A sheet of BiSbSeTe2 (C2/m) (2 layers) was studied in optB86b-vdW, where its ionization potential (IP) equals 5.04 eV.

A thin (001)-oriented layer of Au2Nb3 (about 8 Å thick, with Cd for the outermost Au) was studied in DFT-PBEsol, where its average nearest-neighbor distance ⟨dNN⟩ equals 2.862 Å, its vertical distance between the top and bottom atoms equals 6.441 Å and its distance from a substituted site to the nearest host atom in the film equals 2.970 Å.

Within DFT-PBE, AsGa5P4 (I-4) is found to have a unit cell dimension a of 8.778 Å and a lattice constant c of 5.553 Å.

A sheet of MnBiInTe4 (R3m) (1 layer) was studied in DFT (LDA), where its N(E) within ~0.2 eV of EF equals 0.269 states/eV per atom, its spin polarization P close to the Fermi level equals 33.95 % and its maximum site-projected spin moment equals 4.526 μB.

Within DFT-PBEsol, the (11-20) surface of δ-tungsten mononitride (P-6m2) (5.7 Å film) is found to have an electron work function of 4.48 eV. As measured, WN (phase not stated) has a work function of 5 eV.

Si_As (next to 4 Al) in Al2As2GaP (P3m1) (1 in 8) was studied in DFT-PBE (remark: doubtful: it includes the strain energy of another functional's geometry), where its substitution energy E_sub equals 1.98 eV.

The (100) surface of In3Ga2As5 (I-4m2) (4.3 Å film) was studied in LAK, where its ionization potential (IP) equals 5.27 eV.

S2ScSe2V (P3m1) was studied in PBE+D3(BJ), where its N(E) within ~0.4 eV of EF equals 0.462 states/eV per atom, its spin polarization P close to the Fermi level equals -8.27 % and its maximum site-projected spin moment equals 0.778 μB.

N2NbTa (P-6m2) was studied in PET-OMat-S (machine-learned potential), where its formation energy from the elements equals -1.09 eV/atom.

Hf2TaGe4Si2 (C222) was studied in DFT-PBEsol, where its N(E) within ~0.4 eV of EF equals 0.277 states/eV per atom and its alloy formation enthalpy from the C222 parent compounds Ta3Ge4Si2 and Hf3Ge4Si2 equals -12.30 meV atom⁻¹.

Within DFT-PBEsol, Bi substituting for Sn in SrSnN2 (P4/nmm) (1 in 8) (remark: doubtful: it includes the strain energy of another functional's geometry) is found to have a substitution energy E_sub of 2.22 eV.

Within DFT (LDA), CrFeS2 (P-3m1) (remark: doubtful: the average over energy may be far from the value at the Fermi level itself, and can even change the other way) is found to have a spin polarization P close to the Fermi level of -38.90 %.

Within DFT-PBEsol, W2MoSi6 (C2/m) (remark: doubtful) is found to have a N(E) within ~0.2 eV of EF of 0.089 states/eV per atom.

Within DFT-PBE, Ge_N (next to 3 Al and 1 In) in Al3InN6Sc2 (P31m) (1 in 18) is found to have a calculated largest gap near EF of 1.141 eV and a calculated energy gap between occupied and unoccupied states of 0.000 eV.

vanadium(III) oxychloride (Pmmn) was studied in rev-vdW-DF2, where its formation energy from the elements equals -1.97 eV/atom. As measured, it has a formation enthalpy of -607 kJ/mol, or -2.097 eV/atom (298.15 K).

Within DFT-r2SCAN, AlAsGa2Sb2 (P3m1) is found to have a volume of 27.1 Å³ per atom.

Within DFT-r2SCAN, the (100) surface of TiW2 (C2/m) (11.8 Å film) (remark: doubtful: it includes the strain energy of another functional's geometry) is found to have an E_surf of 3.13 J/m2.

Within DFT-PBE, the (100) surface of zinc tin nitride (Pca2_1) (8.9 Å film) is found to have an E_surf of 1.10 J/m2.

Bi substituting for Ge in GeSi7 (Amm2) (1 in 4) was studied in DFT-PBEsol, where its unit cell dimension a equals 3.892 Å, its lattice parameter b equals 7.779 Å, its lattice constant c equals 10.99 Å, its average nearest-neighbor distance at the 4-coordinate dopant site equals 2.636 Å and its relative change in mean atomic volume equals 1.688 %.

Within DFT (LDA), the (11-20) surface of In2GaAs3 (P3m1) (6.4 Å film) is found to have an ionization potential (IP) of 5.14 eV.

rh-indium oxide was studied in DFT-r2SCAN, where its unit cell dimension a equals 5.508 Å and its lattice constant c equals 14.56 Å. In experiments on In2O3 (R-3c), a = 5.49, c = 14.52 Å (corundum type).

Within HSEsol, the (0001) surface of rhodium(III) sulfide (R-3c) (10.6 Å film) is found to have an electron affinity χ of 4.81 eV.

Within PET-OMAD-S (machine-learned potential), the (010) surface of Hg6SeTe5 (Cm) (20.5 Å film) is found to have an E_surf of 0.15 J/m2.

Within MEAM (force field), the (010) surface of Co2Fe2Mn (Imm2) (3.5 Å film) is found to have an E_surf of 2.03 J/m2.

The (110) surface of L10 CoNi (6.9 Å film) was studied in SevenNet-0 (machine-learned potential), where its E_surf equals 2.08 J/m2.

Fe2Pt8Co5Ni (I-42m) was studied in DFT (LDA) (remark: doubtful: it includes the strain energy of another functional's geometry), where its alloy formation enthalpy from the P-4m2 parent compounds FePt4Ni3 and FePt4Co3 equals 0.004 meV atom⁻¹.

Al2AsP (P-4m2) was studied in GW (G0W0@PBE), where its calculated electronic band gap equals 1.84 eV.

VCoSi (Pnma) was studied in DFT-PBEsol, where its volume equals 11.7 Å³ per atom. In experiments on it, the volume is 12.23 Å³/atom (293 K, diffraction).

The (001) surface of hafnium titanate (P2/c) (10.3 Å film) was studied in DFT-PBE, where its calculated lowest direct band-gap energy E_dir equals 2.267 eV.

LiGdSe2 (R-3m) was studied in DFT-PBEsol, where its maximum site-projected spin moment equals 6.773 μB.

Bi substituting for Te in Mg2Hg2Se3Te (P3m1) (1 in 4) was studied in DFT-PBE (remark: doubtful: the moment doesn't fit the electron count, so bands are partly filled on this k-mesh), where its calculated energy gap between occupied and unoccupied states equals 0.000 eV.

Within DFT-PBEsol, a neutral P vacancy in CaFe2PAs (I4mm) (25-atom cell, from the pure elements) is found to have a defect formation enthalpy ΔHf of 4.60 eV.